| crystal | space group | system | functional | remark | result | measured |
|---|---|---|---|---|---|---|
| AlLiSe₂ | I4̄2d, No. 122 | - | SCAN | - | computed E$_g$ (direct) 3.524 eV | AlLiSe2 (Pna21): band gap = 3.6 eV (powder, optical band gap) |
| C$_8$H$_{24}$Ga$_2$N$_2$ | P2$_1$/c | - | r²SCAN+D3(BJ) | - | computed E$_g$ (direct) 5.531 eV | - |
| MgZrTe2 | P63/mmc | at 1 GPa | HSE | - | ΔV/V -1.377 % | - |
| CdMg4S3Te2 | Imm2 | - | r²SCAN | - | ΔE$_f$ -1.23 eV/atom | - |
| Y$_5$ScSb$_6$ | C2/m | +0.75% biaxial strain in the (001) plane | r²SCAN | - | electronic DOS in a window of about ±0.4 eV centered on the Fermi energy 0.128 states/eV per atom; strain energy 1.036 meV/atom; average in-plane normal stress (+ tensile, − compressive) 0.769 GPa | - |
| MoGaO$_2$ | R-3m | - | HSE | doubtful: it includes the strain energy of another functional's geometry | ΔE$_f$ -1.30 eV/atom | - |
| MoCrIr6 | P4/mmm | -4.5% uniaxial strain along [100], other dimensions held | GGA-PBEsol | - | electronic DOS in a window of about ±0.2 eV centered on the Fermi energy 0.637 states/eV per atom; spin polarization P close to the Fermi level 36.04 %; maximum site-projected spin moment 1.761 μB; strain energy 72.11 meV/atom; σ$_{uniaxial}$ (tensile > 0) -39.54 GPa | - |
| CaBi2O6 | P-31m | +1% biaxial strain in the (10-10) plane | r²SCAN | doubtful: two programs disagree under PBEsol | computed energy band gap 1.52 eV | - |
| La4SbP2S | P2/m | - | r²SCAN+SOC | - | electronic DOS in a window of about ±0.2 eV centered on the Fermi energy 0.299 states/eV per atom | - |
| NiAg$_2$Cu$_2$Ir$_2$ | P1 | Cm order with 82% unlike pairs | r²SCAN | - | volume 13.8 Å^3/atom | - |
| WPt2Se3Te3 | Cm | at 4 GPa | LDA | - | electronic DOS in a window of about ±0.2 eV centered on the Fermi energy 0.608 states/eV per atom | - |
| C$_{10}$H$_9$BrN$_2$O | P-1 | - | MS-B86bl | - | effective mass of electrons 3.55 m_e | - |
| gadolinium orthovanadate (GdVO$_4$) | P4/nbm | - | GGA-PBEsol | - | effective mass of electrons 1.12 m_e | - |
| Fe$_5$Pt$_6$Pd | Cmmm | no spin | GGA-PBEsol | - | a-axis length 3.726 Å; length of lattice vector b 11.27 Å; length of lattice vector c 7.384 Å; theoretical density 16.67 g/cm^3; mean nearest-neighbour distance 2.560 Å | - |
| Cr5W4 | P-3m1 | - | PET-OMat-S (machine-learned potential) | - | volume 13.7 Å^3/atom | - |
| Ag5Cu4Ge2Sb | P3m1 | - | PET-OMat-S (machine-learned potential) | - | volume 16.9 Å^3/atom | - |
| ethanenitrile (C$_2$H$_3$N) | P2$_1$/c | at 1.5 GPa | r²SCAN+D3(BJ)-ATM | - | volume 8.9 Å^3/atom | C2H3N (P21/c) at ambient pressure: volume = 11.06 Å³/atom (201 K, diffraction) |
| SnGe$_5$Se$_{12}$ | C2 | +2% uniaxial strain along [100], other dimensions held | HSE | - | computed energy band gap 2.47 eV | - |
| CdIn2O4 | R3m | on the lattice of CdGa2O4 | HSE | - | computed energy band gap 2.56 eV | - |
| YLu$_5$Ru$_4$Ni$_2$ | I4/mmm | - | r²SCAN+rVV10 | - | electronic DOS in a window of about ±0.4 eV centered on the Fermi energy 0.483 states/eV per atom | - |
| CdSn$_4$Se$_5$ | I4/m | -1.5% biaxial strain in the (001) plane | rMS-RPBEl | doubtful: the gap is so narrow that the bands may be crossed or inverted | computed E$_g$ (direct) 0.345 eV | - |
| HfZr$_2$O | C2 | - | r²SCAN | - | a-axis length 5.597 Å; length of lattice vector b 9.771 Å; length of lattice vector c 5.161 Å; theoretical density 8.871 g/cm^3; mean nearest-neighbour distance 2.250 Å; conventional unit cell angle β 90.71 deg | - |
| B1 strontium monoxide | - | - | TASK | - | effective mass of electrons 0.53 m_e | electron mass = 0.77 m_e (polaron, Hall mobility) |
| scheelite scandium orthovanadate | - | -2.4% uniaxial strain along [110] | PET-OMat-S (machine-learned potential) | - | strain energy 0.762 meV/atom; σ$_{uniaxial}$ (tensile > 0) -0.949 GPa | - |